At the rev-vdW-DF2 level, WMoS2Te2 (P3m1, no. 156) (-1.6% uniaxial deformation along [1-100]) shows a strain energy of 3.087 meV/atom and a stress along the uniaxial loading direction (positive for tension) of -2.792 GPa.

According to DFT-PBEsol, TiMoN2 (P-6) has a mean atomic volume of 10 Å3/atom.

According to GFN1-xTB (tight binding), ordered W0.5Mo0.5Se2 (C2/m, no. 12) (-3% uniaxial deformation along [010]) (remark: doubtful) has a hole conductivity effective mass (directional harmonic mean) of 1.255 mₑ.

According to rev-vdW-DF2, PbGe2C (P3m1, no. 156) ((0001) in-plane biaxial strain of -2%) has an electronic density of states near the Fermi level (within about 0.2 eV) of 0.444 states/eV per atom, an average Fermi velocity of 5.661 10⁵ m/s and a mean in-plane stress (negative in compression) of -4.467 GPa.

According to DFT-PBEsol, LiInPI (R3m, no. 160) (under 1 GPa pressure) has a volumetric strain of -3.301 %.

According to EAM (force field), Au2Pb (Fd-3m, no. 227) has a lowest zone-centre optic mode frequency (negative when imaginary) of 45.71 cm-1.

According to DFT-r2SCAN, NbZr2O6 (P-3m1, no. 164) ((0001) in-plane biaxial strain of +3.6%) has a strain energy of 23.34 meV/atom and a mean in-plane stress (negative in compression) of 9.511 GPa.

According to MACE-MPA-0 (machine-learned potential), ordered Sn0.5Si0.5C (P-4m2, no. 115) has a formation energy from the elements of 0.3 eV per atom.

At the DFT (LDA) level, rock-salt niobium(IV) carbide shows an electronic density of states near the Fermi level (within about 0.2 eV) of 0.351 states/eV per atom and an average Fermi velocity of 8.350 10⁵ m/s.

According to HSE06@PBE, CuPt-ordered GaAlAs2 (R3m) has a theoretical minimum direct band gap of 1.611 eV.

At the DFT-PBEsol level, BaSrSnTiO6 (Pmmm, no. 47) shows an effective mass of electrons of 0.40 mₑ.

According to DFT-PBEsol, ScInSe3 (I-4m2) (+1.5% biaxial strain in the (001) plane) (remark: doubtful: the gap is so narrow that the bands may be crossed or inverted) has a theoretical energy band gap of 0.0 eV.

At the DFT-PBEsol level, Pb2ZrHfO6 (P4/mmm, no. 123) shows a mean atomic volume of 14 Å3/atom.

According to Stillinger-Weber (force field), ordered CdS0.5Se0.5 (P-4m2, no. 115) has a bulk modulus B_0 of 57 GPa.

At the GW (G0W0 from PBE) level, BaSe3 (barium triselenide) (P-421m, no. 113) (+3% uniaxial deformation along [100]) shows a theoretical energy band gap of 1.7 eV. Experimentally, unstrained BaSe3 (P-421m) has a band gap of 1.6 eV (powder, optical absorption edge).

At the PBE+U level, MnFeCr4O8 (Imm2, no. 44) shows a net spin moment of 0.1 μ_B/atom.